Calculated properties

compound, space group, system, theory, remark, result, measured
NaCl-type RaO, -, -, DFT-HSE06, -, lattice parameter a 5.713 Å; crystal density 8.622 g/cm³; average nearest-neighbor distance 2.856 Å; closest atom–atom distance 2.856 Å, -
intermetallic La4RhPd, P4/mcc, -, HSEsol, -, density of states within about 0.4 eV of the Fermi energy 0.924 states/eV per atom, -
ordered BaIn0.5Ga1.5Ge2, P-4m2, "In_Ge^{0} (site 3 of 3), 30-atom cell", DFT-PBEsol, -, density of states within about 0.4 eV of the Fermi energy 0.323 states/eV per atom, -
In3Ga2AsNSb3, P1, -, SevenNet-l3i5+D3(BJ) (machine-learned potential), -, cell volume per atom 26.2 Å^3/atom, -
yttrium vanadium nitride (YVN2), P63/mmc, "(11-20) facet, 4.6 Å film", DFT-r2SCAN, -, WF 2.95 eV, -
hafnium zirconium nitride (Hf2ZrN2), R3m, -, DFT-r2SCAN, -, density of states within about 0.4 eV of the Fermi energy 0.569 states/eV per atom, -
(110)-oriented intermetallic FeCo2Ni2 surface, I4mm, 3.5 Å film, DFT-PBEsol, -, average nearest-neighbor distance 2.354 Å; geometric slab thickness excluding atomic radii 1.888 Å; closest atom–atom distance 2.299 Å, -
D024 TiPd3, -, -, r²SCAN+SOC, -, density of states within about 0.4 eV of the Fermi energy 0.449 states/eV per atom, -
GeSi7C7Sn, Cm, "V_C^{0} (site 5 of 7), 48-atom cell", DFT-PBEsol, -, density of states within about 0.4 eV of the Fermi energy 0.042 states/eV per atom, -
intermetallic Sr2Pt2In, C2/c, -, DFT-HSE06, doubtful: it includes the strain energy of another functional's geometry, ΔE_f -0.90 eV/atom, -
TaCo, Cmcm, "(010) surface, 4.1 Å film", DFT-r2SCAN, -, WF 3.82 eV, -
beryllium zinc sulfide (BeZnS2), Pmn21, -, PBEsol+D3, -, cell volume per atom 16.2 Å^3/atom, -
intermetallic YPdZn, P31m, "Sc_Y, 1 in 9", DFT-PBEsol, -, density of states within about 0.4 eV of the Fermi energy 0.653 states/eV per atom, -
InGeTe2, R-3m, -, DFT-r2SCAN, -, density of states within about 0.2 eV of the Fermi energy 0.387 states/eV per atom; avg. Fermi velocity v_F 7.678 10⁵ m/s, -
layered LiMoO2, R-3m, -, SOGGA, -, density of states within about 0.2 eV of the Fermi energy 0.243 states/eV per atom; avg. Fermi velocity v_F 6.530 10⁵ m/s, -
LaSO, Cmce, "(110) surface, 8.0 Å film", PBEsol+D3(BJ), -, E_vac − E_CBM 1.68 eV, -
LaNiO3, R-3c, "(11-20) surface, 8.1 Å film", DFT-PBEsol, -, theoretical energy band gap 0.00 eV, "bulk LaNiO3 (R-3c): band gap = 0 eV (a metal, no gap)"
sodium indium titanium fluoride (NaInTiF6), P312, -, DD-r²SCANH, -, theoretical width of the largest electronic gap close to E_F 6.292 eV; theoretical HOMO-LUMO gap 6.292 eV, -
ordered K1.25Li0.75O, P-43m, -, DFT-HSE06, -, crystal density 2.205 g/cm³; average nearest-neighbor distance 2.549 Å; lattice parameter a 5.954 Å; avg. distance from Li to its 4 NNs 2.550 Å; avg. distance from K to its 4 NNs 2.597 Å, -
Ag8Cu, P-31m, "(0001) surface, 6.9 Å film", SevenNet-l3i5 (machine-learned potential), -, surface energy σ 0.67 J/m², -
(100)-oriented ordered Mg0.75Zn0.25Ga surface, Immm, 6.0 Å film, MACE-MPA-0 (machine-learned potential), -, surface energy σ 0.54 J/m², -
CrFe2Al, P4/mmm, "(110) surface, 7.8 Å film", DFT-r2SCAN, doubtful, surface energy σ 1.82 J/m², -
lithium cadmium antimonide (Li2CdSb), -, "(110)-oriented film, about 7 Å thick, with Tl for the outermost Cd", DFT-PBEsol, "doubtful: the k-mesh, or the interpolation on it, may be too coarse", WF 3.77 eV, -
In3TeSeS2, P-1, -, PET-OMat-S (machine-learned potential), -, cell volume per atom 26.1 Å^3/atom, -
potassium lithium oxide (KLiO), Cmce, -, DFT-HSE06, -, lattice parameter a 8.701 Å; cell parameter along the b axis 6.358 Å; cell parameter along the c axis 6.391 Å; crystal density 2.331 g/cm³; average nearest-neighbor distance 2.175 Å; closest atom–atom distance 1.861 Å, -
cobalt vanadium oxide (CoVO4), Cmcm, "Se_O (2-fold site), 1 in 24", r²SCANh, -, theoretical width of the largest electronic gap close to E_F 1.392 eV; theoretical HOMO-LUMO gap 1.392 eV, -
Cr5Ge3C, P63/mcm, "B_C, 25% B", DFT-PBEsol, -, density of states within about 0.4 eV of the Fermi energy 0.960 states/eV per atom; DOS spin polarization near E_F -0.27 %; total spin magnetic moment of the cell 13.7 μB; largest local spin magnetic moment μ_spin 0.737 μB, -
(110)-oriented intermetallic Mg2AuAg surface, Fm-3m, 6.9 Å film, HSEsol, doubtful, density of states within about 0.2 eV of the Fermi energy 0.362 states/eV per atom, -
intermetallic LaY2ScIn4, R-3m, -, DFT (LDA), -, theoretical energy band gap 0.00 eV, -
hafnium gallium antimonide (Hf5GaSb3), P63/mcm, "Bi_Sb, 1 in 12", DFT-HSE06, -, energy of substitution 0.97 eV, -
barium niobium nitride (Ba2NbN3), C2/c, "V_N^{0} (site 2 of 4), 24-atom cell", r²SCAN+D3(BJ)-ATM, "doubtful: the moment doesn't fit the electron count, so bands are partly filled on this k-mesh", total spin magnetic moment of the cell 0.503 μB; largest local spin magnetic moment μ_spin 0.045 μB, -
tin manganese telluride (Sn2MnTe4), C2/m, "(100) facet, 6.8 Å film", DFT-r2SCAN, -, net spin moment 0.50 μB/atom, -